Calculated properties

formula & symmetry & case & experimental value & method & remark & result \\
\hline
C4H5BrClN3 & P-1 & at 1 GPa & C4H5BrClN3 (P-1) at ambient pressure: volume = 11.97 Å³/atom (158 K, diffraction) & rVV10 & - & atomic volume 11 Å3/atom \\
Ir2EuSb2 & I4/mmm & on the lattice of EuNi2Sb2 & - & PBEsol+SOC & - & electronic density of states near the Fermi level (within about 0.2 eV) 1.260 states/eV per atom; largest local magnetic moment (spin contribution) 6.474 Bohr magnetons; maximum absolute local orbital moment 0.328 Bohr magnetons \\
CdSe (cadmium(II) selenide) & P6_3/mmc & - & CdSe (P63mc): shear modulus = 15.3 GPa, Young's modulus = 50 GPa & DFT (r2SCAN) & - & isotropic shear modulus μ (Hill approximation) 13.54 GPa; E_VRH 38.18 GPa; elastic stiffness constant C11 95.00 GPa; elastic stiffness constant C12 60.19 GPa; elastic stiffness constant C13 49.91 GPa \\
chalcopyrite copper gallium ditelluride & I-42d & -1.5% uniaxial strain along [100] & - & PET-OMat-S (machine-learned potential) & - & atomic volume 28 Å3/atom \\
Sr2PI & R-3m & on the lattice of Sr2AsI & - & PET-OMat-S (machine-learned potential) & - & elastic stiffness constant C44 12.28 GPa; Hill-averaged Poisson ratio 0.226; longitudinal wave velocity of the polycrystalline aggregate 3.390 km s⁻¹; shear sound speed (polycrystalline) 2.018 km s⁻¹; Debye characteristic temperature from elastic data 200.0 K \\
Re3Se2Te4 & P-6m2 & - & - & rVV10 & - & ΔH_f 0.2 eV atom⁻¹ \\
Zn3Cd3S2Se4 & Pm & - & - & DD-r2SCANH & - & calculated bandgap energy 2.0 eV \\
ZrIn3Bi3Te8 & R-3m & - & - & AM05 & doubtful: it includes the strain energy of another functional's geometry & ΔH_f -0.3 eV atom⁻¹ \\
AlHg2La & Fm-3m & - & - & DFT (PBEsol) & without LO-TO splitting & highest Γ-point phonon frequency 139 cm⁻¹ \\
C8H6S2 & P2_1/c & +1.5% uniaxial strain along [001] & - & DD-r2SCANH & - & calculated bandgap energy 4.7 eV \\
RuCaN3 & Cmcm & - & - & PET-OMat-S (machine-learned potential) & - & K_0 98 GPa \\
SiSe2 (silicon(IV) selenide) & P-3m1 & - & SiSe2 (Ibam): volume = 28.28 Å³/atom (diffraction) & rev-vdW-DF2 & - & atomic volume 22 Å3/atom \\
PbSn4Se5 & R-3m & - & - & DFT (r2SCAN) & - & crystal density 6.455 g/cm3; mean distance to the closest neighbouring atom 3.018 Å; a 4.278 Å; lattice parameter c 52.44 Å; avg. NN distance at the Se site (6 neighbors) 3.026 Å \\
BaAl4 & I4/mmm & -1.5% biaxial strain in the (001) plane & - & DFT (r2SCAN) & without LO-TO splitting & highest Γ-point phonon frequency 330 cm⁻¹ \\
TiCl2 (titanium(II) chloride) & Fmm2 & -0.5% biaxial strain in the (010) plane & - & r2SCAN+rVV10 & - & calculated lowest direct band-gap energy E_dir 1.117 eV \\
C4H10NO5Re & Pca21 & - & volume = 9.40 Å³/atom (100 K, diffraction) & MACE-MPA-0+D3(BJ) (machine-learned potential) & - & atomic volume 10 Å3/atom \\